Simulation summary

Compound  Space group  System  Method  Remark  Volume [Å³/atom]  measured
C3 Si5  R3m, No. 160  +1% uniaxial strain along [0001]  Tersoff (force field)  -  12.1  -
Mg1 N2 Zr1  R-3m, No. 166  -  TM  -  11.4  -
Ga1 Ru2 Sc3  P4/mmm, No. 123  -  PET-OMat-S (machine-learned potential)  -  17.4  -
AlN  F-43m  +1.5% biaxial strain in the (001) plane  GGA-PBEsol  -  10.6  unstrained AlN (P63mc): volume = 10.43 Å³/atom (diffraction)
Ba2 O6 Sn1 Zr1  Fm-3m, No. 225  -  optB88-vdW  -  14.7  -
Nb1 Ta3 W2  P4/mmm, No. 123  -  optB86b-vdW  -  17.1  -
Cs2 Ni4 S1 Se3  Amm2, No. 38  -  HSE  doubtful: it relaxed to a cell whose proportions differ from the given one's by over 8%  23.3  -
Ir2 Mn1  Cmmm, No. 65  +2.4% uniaxial strain along [010]  r²SCAN  -  14.0  -
Pt1 Se6 Sn1 Ti1  P312, No. 149  at 1.5 GPa  r2SCAN+rVV10+SOC  -  23.1  -
La2SeF2Cl2  R-3m  -  LDA  -  21.3  -
C5Si3  Pm  -  r²SCAN  -  9.2  -
Al3 P1 Sb2  P3m1, No. 156  -  r²SCAN  -  26.3  -
Nb2 O5  C2/m, No. 12  -0.8% uniaxial strain along [100]  r²SCAN  -  17.2  unstrained Nb2 O5 (C2/m): volume = 14.64 Å³/atom (diffraction)
Al2 B1 P3  Imm2, No. 44  -  MACE-MPA-0+D3(BJ) (machine-learned potential)  -  17.0  -
Ga2 In1 P3  P63mc, No. 186  -  r²SCAN  -  22.0  -
Ta2 V2 W3  R-3m, No. 166  -  r²SCAN  -  15.7  -